Computed values

Ni2RuSe6 (space group Pbca) by r2SCAN meta-GGA => volume 18.1 Å³/atom
N4Si3 (space group Cmc2_1, No. 36) by r2SCAN meta-GGA => volume 11.2 Å³/atom; vs measured: N4Si3 (P63/m): volume 10.40 Å³/atom (295 K, diffraction)
LiLa2SbO6 (space group P21/c) by DFT (PBE) => volume 13.3 Å³/atom; vs measured: volume 12.81 Å³/atom (diffraction)
EuPtGa (space group Pnma) by DFT (PBE) => volume 21.1 Å³/atom
AsF6Li (space group R-3, No. 148) by r²SCAN+U => volume 11.5 Å³/atom
Bi2HgTe4 (space group P3m1) by r²SCAN+rVV10 => volume 34.9 Å³/atom
Cu4Mn7O16 (space group C2/m) by HSE06 hybrid DFT => volume 10.4 Å³/atom
CsO2PS (space group P-1, No. 2) by r²SCAN0 => volume 23.5 Å³/atom; vs measured: CsO2PS (P21/c): volume 23.69 Å³/atom (diffraction)